Task: estimate the EAM (force field) result for Au5Ag2 in R-3m, rhombohedral.
Answer: lowest optical phonon frequency at Γ (imaginary shown as negative) 23.72 cm^-1

Task: estimate the LDA result for WMoS2Se2 in P-6m2, hexagonal (+1.5% biaxial strain in the (0001) plane).
Answer: energy relative to the unstrained structure 6.389 meV per atom and mean in-plane normal stress in the tension-positive convention 3.918 GPa

Task: estimate the PET-OMat-S (machine-learned potential) result for VNbO4 in Cmmm, orthorhombic (+0.5% biaxial strain in the (001) plane).
Answer: V/N 11.7 Å³/atom

Q: What does rSCAN give for HfMoN2 in P-3m1?
A: The average Fermi velocity is 3.872 10⁵ m/s.

Q: What does PET-OMAD-S (machine-learned potential) give for Na2BaMgPNO8 in P3 (+1.2% uniaxial strain along [11-20])?
A: The V/N is 11.9 Å³/atom.

Q: What does PBE0 give for AlIn2GaO6 in R3 (on the lattice of ScIn2GaO6)?
A: The calculated smallest valence-to-conduction band gap at the same k-point is 3.688 eV.

Q: What does r2SCAN0 give for AlIn3O6 in R-3, rhombohedral?
A: The calculated band gap is 4.46 eV.

Task: estimate the r2SCAN result for Ti3MoSi4 in Pm, monoclinic.
Answer: electronic density of states near the Fermi level (within about 0.2 eV) 0.544 states/eV per atom

Task: estimate the PBE result for Be2PdZnAl2 in Pm.
Answer: electronic density of states near the Fermi level (within about 0.4 eV) 0.314 states/eV per atom

Q: What does revPBE give for KLaHf2O6 in P4/mmm?
A: The formation enthalpy is -3.06 eV per atom.

Q: What does r2SCAN give for cubic perovskite CaPdH3?
A: The V/N is 10.2 Å³/atom.

Task: estimate the MACE-MPA-0+D3(BJ) (machine-learned potential) result for LuTaO4 in P-4m2, tetragonal (remark: without LO-TO splitting).
Answer: maximum zone-center phonon frequency (no LO-TO splitting) 676 cm^-1

Q: What does PBE+D3(BJ) give for ZrTe2 in P-3m1, trigonal (-2% biaxial strain in the (0001) plane)?
A: The lowest optical phonon frequency at Γ (imaginary shown as negative) is 101.5 cm^-1.

Task: estimate the r2SCAN+rVV10 result for brannerite-type ZnV2O6 in C2/m, monoclinic (at 8 GPa).
Answer: calculated band gap 2.26 eV
Experiment gives ZnV2O6 (C2/m) at ambient pressure a band gap of 2.09 eV (powder, diffuse reflectance).

Task: estimate the PET-MAD-S 1.6 (machine-learned potential) result for AuCuSn2 in P-3m1.
Answer: lowest optical phonon frequency at Γ (imaginary shown as negative) 69.53 cm^-1

Task: estimate the PBE result for TiO2 in P3221, trigonal.
Answer: energy relative to the P6222 phase 0.00 meV per atom